Compound  Symmetry  System  Theory  Remark  Result  expt.
chalcopyrite AgFeSe2  -  -  BEEF-vdW  -  mean atomic volume 25.1 Å3/atom  -
GdIr2  Fd-3m  -  DFT-PBEsol  -  formation energy -0.77 eV/atom  formation enthalpy = -210 kJ/mol, or -0.71 eV/atom (powder, direct synthesis calorimetry)
åkermanite (Ca2MgSi2O7)  -  -  LAK  -  lattice constant a 7.835 Å; lattice parameter c 4.994 Å  a = 7.84, c = 5.01 Å (åkermanite)
Ba2SmInTe5  Cmc21  on the r2SCAN+rVV10 structure  PBE0  4f levels left out  calculated Eg (direct) 1.97 eV  -
rock-salt EuSe  Fm-3m  -  HSEsol  -  ε∞ 6.74  electronic permittivity = 5
monoclinic SmNbO4  -  -  HSE06+D3  4f levels left out  calculated band gap 5.24 eV  band gap = 4.95 eV (monoclinic fergusonite, powder, UV-vis diffuse reflectance)
NaInSe2  R-3m  -  DFT-PBEsol  -  mean atomic volume 23.8 Å3/atom  volume = 23.79 Å³/atom (diffraction)
zincblende MgS  -  -  PBE0  -  mean atomic volume 22.7 Å3/atom  MgS (Fm-3m): volume = 17.61 Å³/atom (diffraction)
monoclinic ZnWO4  -  -  vdW-DF2  -  lattice constant a 4.794 Å; cell parameter along the b axis 5.927 Å; lattice parameter c 5.046 Å; lattice angle β 90.74 deg  a = 4.693, b = 5.721, c = 4.928 Å (diffraction, on the paper's own axes)
MgTe2O5  Pbcn  on the r2SCAN+rVV10 structure  DFT-r2SCAN  -  ε∞ 4.22  -
demicheleite-(Cl) (BiSCl)  -  on the r2SCAN+rVV10 structure  DD-RSH-CAM with spin-orbit coupling  -  calculated Eg (direct) 2.32 eV  band gap = 1.89 eV (SbSI type)
rock-salt ZrC  Fm-3m  -  PBE+D3  -  elastic modulus C33 497 GPa; elastic modulus C44 155 GPa; elastic modulus C66 155 GPa  C44 = 160 GPa (roughly, at room temperature, from phonon dispersion curves)